In the lab, unstrained BaTiO3 (P4mm) shows a band gap of 3.25 eV. With GGA-PBEsol, we obtain for orthorhombic perovskite BaTiO₃ ([010] axis strained by +3%, remaining dimensions unchanged) a calculated Eg of 2.2 eV.
Calculations on GeSi₇ in Cm with GGA-PBEsol yield a lowest q = 0 optical phonon frequency ν_opt (minus sign if imaginary) of 89.96 cm⁻¹.
Calculations on BiVTe4 in P2/m (-1.2% biaxial strain in the (001) plane) with PET-OMat-S (machine-learned potential) (remark: doubtful: it relaxed to a cell whose proportions differ from the given one's by over 8%) yield a strain-induced change in total energy of 1.217 meV per atom and a mean in-plane normal stress in the tension-positive convention of -0.518 GPa.
With rev-vdW-DF2, we obtain for PbCr₂SiO₆ in P4mm a V/N of 12 Å³/atom.
Calculations on Rb₄SrNi₃F₁₂ (rubidium strontium nickel fluoride) in R-3m with PBE+U yield an a of 6.172 Å and a c-axis lattice parameter of 31.28 Å.
With GFN1-xTB (tight binding), we obtain for α-Si₃N₄ (+3% (0001) biaxial strain) a strain-induced change in total energy of 21.91 meV per atom and a mean in-plane normal stress in the tension-positive convention of 10.11 GPa.
Calculations on Zr₂CIn MAX phase in P6₃/mmc with GGA-PBEsol yield a second-order elastic constant C33 of 233.1 GPa, a second-order elastic constant C44 of 80.25 GPa, a Voigt-Reuss-Hill Poisson ratio ν_VRH of 0.219, a longitudinal wave velocity of the polycrystalline aggregate of 5.880 km/s, a polycrystalline transverse sound velocity of 3.526 km/s and a Debye temperature ΘD from the average sound velocity of 443.8 K.
With PBE+U, we obtain for Pt₂FeVO₆ (platinum iron vanadium oxide) in C2/c an a of 9.830 Å, a unit cell dimension b of 9.644 Å, a c-axis lattice parameter of 4.877 Å and a β angle of the conventional unit cell of 91.80 °.
Calculations on KBiHf₂O₆ (potassium bismuth hafnium oxide) in Fm-3m with r²SCAN (remark: doubtful) yield a reciprocal of the direction-averaged inverse hole effective mass of 1.607 mₑ.
In experiments on Sr2Co2O5 (Ima2), the volume is 13.36 Å³/atom (diffraction). Calculations on Sr₂Co₂O₅ (strontium cobalt oxide) in P4/mmm (magnetic moments reversed on every other (100) plane) with GGA-PBE yield a V/N of 13 Å³/atom.
Calculations on Ga5AlN6 in P3m1 (-3.6% biaxial strain in the (10-10) plane, other dimensions held) with GGA-PBE yield a mean nearest-neighbour distance of 1.903 Å, a shortest N–neighbor distance in the first coordination shell of 1.857 Å and a longest center-to-vertex distance in the N coordination polyhedron of 1.927 Å.
With PW91, we obtain for a two-dimensional (2D) nanosheet of WMoTe₄ (tungsten molybdenum telluride) an IP of 4.9 eV.
Calculations on Ge2STe in Cm (+2% biaxial strain in the (001) plane, other dimensions held) with GGA-PBEsol yield an electron effective mass m* of 0.15 mₑ.
Calculations on NbMoN₂ (niobium molybdenum nitride) in P-3m1 with SevenNet-l3i5 (machine-learned potential) yield a GH of 94.54 GPa, a Young's modulus E in the Hill approximation of 251.5 GPa, a second-order elastic constant C11 of 377.0 GPa, a second-order elastic constant C12 of 224.4 GPa, a second-order elastic constant C13 of 122.6 GPa and a second-order elastic constant C33 of 525.3 GPa.
With GW (G0W0@PBE), we obtain for LiOH in P4/nmm (+1% (001) biaxial strain) a calculated Eg^dir of 7.447 eV.
With revPBE, we obtain for L12 Ag₃In (remark: doubtful) a mean density of states in a window of roughly ±0.2 eV centred on EF of 0.326 states/eV per atom.
Experiment gives PbSe (Fm-3m) a volume of 28.45 Å³/atom (120 K, diffraction). Calculations on clausthalite (PbSe) with GGA-PBE yield a V/N of 31 Å³/atom.
With GGA-PBEsol, we obtain for Hf₂ZrTi₂N₅ (hafnium zirconium titanium nitride) in Imm2 a mean density of states in a window of roughly ±0.2 eV centred on EF of 0.384 states/eV per atom.
Calculations on Mn₂TiMoO₇ (manganese titanium molybdenum oxide) in Cm with GGA-PBEsol yield an electron effective mass m* of 1.76 mₑ.
Calculations on intermetallic Ag₃Cd in Pnnm (+1% (100) biaxial strain) with WC yield a mean density of states in a window of roughly ±0.2 eV centred on EF of 0.274 states/eV per atom.
With PW91, we obtain for intermetallic Ni₅AuSn₂ in Amm2 a mean density of states in a window of roughly ±0.2 eV centred on EF of 0.588 states/eV per atom.
With GGA-PBEsol, we obtain for a sheet of TiO2 a mean nearest-neighbour distance of 1.962 Å, a vertical height h between the lowest and highest atoms of 1.924 Å, an a of 2.961 Å and a mean distance between the oxygen site and the 3 closest atoms of 1.962 Å.
In experiments on AuIn2 (Fm-3m), the volume is 22.91 Å³/atom (diffraction). Calculations on fluorite-type AuIn₂ with GGA-PBE yield a V/N of 25 Å³/atom.
With MEAM (force field), we obtain for intermetallic FeCo₄Ni₃ in P3m1 (+5.4% shear, axes [11-20] and [1-100]) a strain-induced change in total energy of 9.622 meV per atom and a shear stress τ of 4.753 GPa.